Crystal & Symmetry & System & Functional & Remark & Result & observed \\
\hline
HfMoCN & P3m1 & (11-20) surface plane, 5.9 Å film & MACE-MPA-0 (machine-learned potential) & - & surface energy 2.04 J/m² & - \\
YSi2 & P6/mmm & - & r2SCAN & - & lattice constant a 4.063 Å; lattice constant c 4.001 Å & a = 3.83, c = 4.14 Å (diffraction) \\
Co2Ni2Cu & - & (001)-oriented film, about 12 Å thick (on the ordered crystal's own axes), with Ir for the outermost Co & PBEsol & - & theoretical band gap 0.00 eV & - \\
TiHfCN & P4mm & phosphorus on the nitrogen site (P_N) (next to 1 Hf and 5 Ti), 1 in 8 & MACE-MPA-0 (machine-learned potential) & - & substitution energy 2.84 eV & - \\
HfPtS4 & P2/m & - & HSE06@PBE & doubtful: the cell's symmetry or starting geometry may have kept it from a lower structure & theoretical smallest direct gap 1.807 eV & - \\
Zn3STe2 & I-4m2 & (100) surface plane, 6.3 Å film & PBE & - & ionization energy 5.22 eV & - \\
ordered Hf0.5Ti0.5O2 & C2/m & (001) surface plane, 6.5 Å film & PBEsol & - & electron affinity 3.44 eV & - \\
CdSnGe2Te2 & R3m & neutral germanium vacancy (V_Ge) (next to 1 Cd and 3 Ge), 24-atom cell, from the pure elements & PET-OMAD-S (machine-learned potential) & doubtful: it includes the strain energy of another functional's geometry & formation energy 1.39 eV & - \\
Ga2B2SbP3 & Fmm2 & - & PET-OMat-S (machine-learned potential) & - & shear modulus (Hill average) 57.48 GPa; Young's modulus (Hill average) 143.5 GPa; highest zone-centre vibration of the computed cell 635.3 cm⁻¹; energy of mixing from GaBP2 and GaBSb2 in the P-4m2 structure 46.64 meV/atom; Poisson's ratio (Hill average) 0.249; Vickers hardness (empirical estimate) 8.680 GPa & - \\
PdGa5 & I4/mcm & neutral Ga vacancy (9-fold site), 24-atom cell, Pd-rich & PBEsol & - & formation energy 0.53 eV & - \\
Co2AlSi2 & P-3m1 & (11-20) surface plane, 5.8 Å film & PBEsol & - & mean distance to the nearest neighbour 2.279 Å; distance between the film's outermost nuclei 4.194 Å; shortest distance between two atoms 2.258 Å & - \\
WSSe & R3m & 2D slab, 1 layer & PBE+D3(BJ) & - & hole mass (harmonic mean over directions) 0.467 m_e & - \\
BaTiO3 & Pm-3m & - & LDA & - & lattice constant a 3.939 Å & a = 3.98 Å (E2_1 (perovskite type), listed as cubic, diffraction) \\
Li4TaBiNb2O12 & C2 & - & HSE06 & doubtful: it includes the strain energy of another functional's geometry & energy of mixing from Li2TaNbO6 and Li2BiNbO6 in the C2/m structure 19.06 meV/atom & - \\
A15 Zr3Au & - & - & PBE & - & lattice constant a 5.523 Å & a = 5.482 Å (A15) \\
FeCoNi & Imm2 & (010) surface plane, 8.8 Å film & PBEsol & - & surface energy 2.76 J/m² & - \\